- TaPdGe (P-62m, no. 189): DFT-PBEsol electronic density of states near the Fermi level (within about 0.2 eV) 0.821 states/eV per atom
- AgCuI2 (P3m1, no. 156): DFT (LDA) elastic stiffness c33 76.84 GPa, elastic stiffness c44 5.29 GPa
- zinc oxide (ZnO), -1.6% [1-100] uniaxial strain: MACE-MPA-0 (machine-learned potential) total energy per atom referenced to zero strain 1.141 meV per atom, axial stress under uniaxial loading (tensile positive) -1.817 GPa
- TiPdNi2Si4 (Pm), -1% biaxial strain in the (001) plane: DFT (LDA) average volume per atom 13.0 Å3/atom
- GeSi5 (Pm), +1.2% shear strain between [010] and [001]: DFT-PBEsol reciprocal of the direction-averaged inverse hole effective mass 0.201 m_0, total energy per atom referenced to zero strain 0.520 meV per atom, tangential stress 0.652 GPa
- W2MoSi6 (C2/m, no. 12), biaxially strained by +1% in the (010) plane: DFT-r2SCAN electronic density of states near the Fermi level (within about 0.2 eV) 0.075 states/eV per atom, total energy per atom referenced to zero strain 4.511 meV per atom, mean in-plane stress σ∥ (positive = tensile) 5.291 GPa
- ordered Ga0.25Al0.75N (P3m1, no. 156), +1.6% [0001] uniaxial strain: DFT-PBEsol ε(0) 9.1
- zinc pyroarsenate (Zn2As2O7) (C2/m, no. 12), biaxially strained by -1% in the (010) plane: DFT-PBEsol electron effective mass 0.28 m_0
- HfCoNiSi2 (I-4m2, no. 119): DFT-PBEsol average volume per atom 13.1 Å3/atom
- LaIn3 (Pm-3m, no. 221): PET-OMAD-S (machine-learned potential) wavenumber of the lowest-lying optical phonon at the Brillouin zone centre (negative if imaginary) 72.27 cm⁻¹
- Zr2Ni2In (P4/mbm, no. 127): DFT-PBE average volume per atom 17.4 Å3/atom
- Ni4SiGeO8 (F-43m), -3% biaxial strain in the (001) plane: DFT-PBE net spin moment 0.57 Bohr magnetons per atom
- RuPt (P-6m2), at 6 GPa: DFT-PBEsol electronic density of states near the Fermi level (within about 0.2 eV) 1.319 states/eV per atom, average vF 3.747 10⁵ m/s
- ordered Hg0.5Zn0.5S (P3m1, no. 156), with the lattice vectors of HgZnSe2: DFT-PBE (remark: without LO-TO splitting) highest-frequency Γ mode without LO–TO splitting 247 cm⁻¹
- Re2CuGa (P4/mmm, no. 123), with the lattice vectors of Re2AgGa: optB88-vdW electronic density of states near the Fermi level (within about 0.2 eV) 0.689 states/eV per atom, average vF 3.879 10⁵ m/s
- titanium orthosilicate (TiSiO4) (F-43m, no. 216): DFT-HSE06 calculated smallest valence-to-conduction band gap at the same k-point 5.928 eV
- ordered Sn0.75Ge0.25O2 (Cmmm, no. 65), under uniaxial strain of -3% in the [001] direction, other dimensions fixed: DFT-PBE average nearest-neighbor distance ⟨dNN⟩ 1.971 angstrom, minimum distance from Sn to its nearest neighbors 2.037 angstrom, longest Sn–neighbour distance in the first coordination sphere 2.096 angstrom
- Co3PdTe4 (P2/m, no. 10): MACE-MPA-0 (machine-learned potential) average volume per atom 19.0 Å3/atom
- Ga2Al2NP3 (Pm, no. 6): GFN1-xTB (tight binding) G_VRH 39.09 GPa, Hill Young's modulus EH 99.61 GPa, highest Γ-point phonon frequency of the simulation cell 424.6 cm⁻¹, energy relative to the ordered C2 structure 7.739 meV per atom, νH 0.274, empirical-model Hv 5.902 GPa
- Al2Cu (P-3m1, no. 164), biaxially strained by +4.5% in the (11-20) plane: PET-OMat-S (machine-learned potential) wavenumber of the lowest-lying optical phonon at the Brillouin zone centre (negative if imaginary) 125.6 cm⁻¹
- Hf2ZrMoN4 (P3m1, no. 156): DFT-PBEsol average volume per atom 11.4 Å3/atom
- Ge2Sn2STe3 (Pmmm): PET-MAD-S 1.6 (machine-learned potential) average volume per atom 27.8 Å3/atom
- lithium nickel silicate (Li2NiSiO4) (Fmm2, no. 42): rigid-ion Morse (force field) (remark: doubtful: it relaxed to a cell whose proportions differ from the given one's by over 8%) B0 123 GPa
- Ge2N2O (Cmc21): DFT-PBE average volume per atom 14.4 Å3/atom [expt.: volume 13.68 Å³/atom (diffraction)]
- ordered Sn0.4Ge0.6Se (C2/m, no. 12), biaxially strained by +1% in the (001) plane: DFT-PBEsol longest Sn–neighbour distance in the first coordination sphere 2.973 angstrom, ε⊥ (normal to the (001) plane) -0.674 %
- silica (SiO2) (Pna21, no. 33), biaxially strained by -3% in the (001) plane: vdW-DF2 (remark: doubtful) reciprocal of the direction-averaged inverse hole effective mass 4.913 m_0
- MnFePt6 (P4/mmm, no. 123): PET-OMat-S (machine-learned potential) B0 194 GPa
- ordered CdSe0.5Te0.5 (R3m, no. 160): PBE+D3(BJ) G_VRH 13.50 GPa, Hill Young's modulus EH 36.84 GPa, elastic stiffness c11 67.59 GPa, elastic stiffness c12 35.73 GPa, elastic stiffness c13 32.21 GPa
- K2NaGaP2 (Ibam, no. 72), +1.5% [010] uniaxial strain: DFT-PBE electron effective mass 0.17 m_0
- ordered Si0.5Sn0.5 (P3m1, no. 156), biaxially strained by -2% in the (11-20) plane: GFN1-xTB (tight binding) total energy per atom referenced to zero strain 5.824 meV per atom, mean in-plane stress σ∥ (positive = tensile) -1.677 GPa
- cubic strontium titanate, biaxially strained by +0.8% in the (110) plane: DFT-PBEsol total energy per atom referenced to zero strain 1.568 meV per atom, mean in-plane stress σ∥ (positive = tensile) 2.926 GPa
- ordered Mg0.625Zn0.375S (R3m, no. 160), under an applied pressure of 10 GPa: DFT-PBE average volume per atom 15.8 Å3/atom